PBE run on NiPt2Zn3Sb3 (space group P3m1) finished: ΔHf = -0.3 eV atom⁻¹
r2SCAN run on Ba₂RbCsF₆ (space group Cmcm, orthorhombic) finished: crystal density = 4.73 g/cm^3, cohesive energy Ec = 4.65 eV atom⁻¹
r2SCAN run on ZnPdBa (001) surface (space group P4/nmm, tetragonal) finished: E_surf = 0.2 J/m2
r2SCAN run on ScCsO₂ (space group P2₁/c, monoclinic) finished: magnetization M = 0.0 μ_B/atom
r2SCAN run on Sr2Ca3Pd2Pb (space group I-42m) finished: cell volume per atom = 31 Å^3/atom
HSE06 (33% exact exchange in cubic BN) defect energies in mass action run on BP, doped with 10^19.1 cm⁻³ Be, grown at 1100 °C with anion share 0.45 finished: log10 of the hole concentration in cm⁻³ = 18.87, base-10 logarithm of the compensating charge per cubic centimeter = 14.24, dopant supersaturation = 0.140 eV
r2SCAN run on TlPt₄As₄P₂ (space group Cc, monoclinic) finished: magnetization M = 0.0 μ_B/atom
PBE run on 1T-cobalt disulphide finished: crystal density = 4.41 g/cm^3, signed distance to the hull of all other phases (positive above) = 82 meV atom⁻¹, cohesive energy Ec = 4.01 eV atom⁻¹, DOS at the Fermi level = 0.89 per eV per atom [measured: CoS2 (cattierite, Pa-3): density = 4.82 g/cm³ (298 K, X-ray cell volume)]
r2SCAN run on AlNi₂Pu (space group R-3m, rhombohedral) finished: magnetization M = 0.0 μ_B/atom
rev-vdW-DF2 run on B₂SeS (space group Cm, monoclinic) finished: crystal density = 3.68 g/cm^3, signed distance to the hull of all other phases (positive above) = 15 meV atom⁻¹
PBE run on Ir₂Sb (space group Fd-3m, cubic) finished: computed electronic band gap = 0.0 eV
r2SCAN+rVV10 run on Ag₃LaO₆ (space group C2/m, monoclinic) finished: crystal density = 6.50 g/cm^3, cohesive energy Ec = 4.12 eV atom⁻¹
an estimate of Ce³⁺'s light (PBEsol ΔSCF and a learned potential's force constants) run on BeCa₂F₆ (space group C2/c, monoclinic) finished: predicted Stokes shift ΔS of the Ce³⁺ activator = 0.54 eV, predicted full width at half maximum of each of the two Ce³⁺ emission sub-bands at 300 K = 289 meV
r2SCAN+rVV10 run on Ba4BeZnP4 (space group I222) finished: cell volume per atom = 27 Å^3/atom
r2SCAN+rVV10 run on LaSrSe₃ (space group P2₁/c, monoclinic) finished: crystal density = 5.56 g/cm^3, signed distance to the hull of all other phases (positive above) = 51 meV atom⁻¹, cohesive energy Ec = 4.99 eV atom⁻¹
Our DFT code (PBEsol) run on Si: silicon with 1 H added and 2 Si removed, in charge state −1, structure dafea8 finished: E_rel (start = 0) = -0.55 eV
r2SCAN+U run on NiPb₂F₆ (space group I4/mmm, tetragonal) finished: crystal density = 7.99 g/cm^3
r2SCAN+rVV10 run on Pt₃Ca₂Ba (010) surface (space group Cmcm, orthorhombic) finished: E_surf = 0.4 J/m2
r2SCAN run on MoNbCuS₄ (space group Pmm2, orthorhombic) finished: ΔHf = -0.9 eV atom⁻¹
PBE run on NiAs-type niobium(II) sulfide (10-11) surface finished: WF = 3.8 eV
HSE06 run on K₃Br₂Cl (space group I4/mmm, tetragonal) finished: computed minimum direct band gap = 5.76 eV
VASP (PBEsol) run on WS₂ grown in a hydrogen ambient (10^−3.5 bar, 1000 °C, anion share 0.8) with Ta at a doping level of 10^20.6 cm⁻³ and given a post-growth anneal at 425 °C (remark: hydrogen from H2 or its compound with the anion, whichever gives it the lower chemical potential; an upper limit) finished: base-10 logarithm of the compensating charge per cubic centimeter = 12
r2SCAN run on Sn₃AlNb₅ (space group Imm2, orthorhombic) finished: crystal density = 8.03 g/cm^3, signed distance to the hull of all other phases (positive above) = 131 meV atom⁻¹, cohesive energy Ec = 5.19 eV atom⁻¹, DOS at the Fermi level = 0.37 per eV per atom
r2SCAN+rVV10 run on PbPt₂Yb (001) surface (space group Pmma, orthorhombic) finished: WF = 3.8 eV
HSE06 run on Cu₂SiO₃ (space group Cmc2₁, orthorhombic) finished: computed electronic band gap = 3.0 eV
r2SCAN run on Be₃Ru₂Ca (10-10) surface (space group P6/mmm, hexagonal) finished: WF = 2.5 eV
a learned potential, on a structure that the potential relaxed and DFT didn't run on ScCsSe₂ (space group C2/c, monoclinic) finished: volume after relaxation with a machine-learning interatomic potential instead of DFT = 36.88 Å^3/atom, ΔEf with both energy and relaxation from an ML potential instead of DFT = -1.695 eV atom⁻¹, MLIP energy above competing phases (MLIP-relaxed structure, no DFT relaxation) = 147 meV atom⁻¹
r2SCAN run on AlPdBa (space group I4₁md, tetragonal) finished: crystal density = 5.44 g/cm^3, signed distance to the hull of all other phases (positive above) = 125 meV atom⁻¹, cohesive energy Ec = 3.76 eV atom⁻¹, DOS at the Fermi level = 0.71 per eV per atom
r2SCAN run on AlHF₂ (space group C2/c, monoclinic) finished: crystal density = 2.68 g/cm^3, signed distance to the hull of all other phases (positive above) = 31 meV atom⁻¹, cohesive energy Ec = 4.49 eV atom⁻¹
r2SCAN run on AgSrNa₂H₅ (space group I4/mcm, tetragonal) finished: crystal density = 3.41 g/cm^3, signed distance to the hull of all other phases (positive above) = 17 meV atom⁻¹, cohesive energy Ec = 2.39 eV atom⁻¹
DD-r2SCANH with spin-orbit coupling run on Sr2AlNbO6 (space group R-3m) finished: DD-r²SCANH direct–fundamental gap difference Eg,dir − Eg = 0.00 eV
r2SCAN run on Hf₁₀ScN₁₂ (space group C2/m, monoclinic) finished: cell volume per atom = 12 Å^3/atom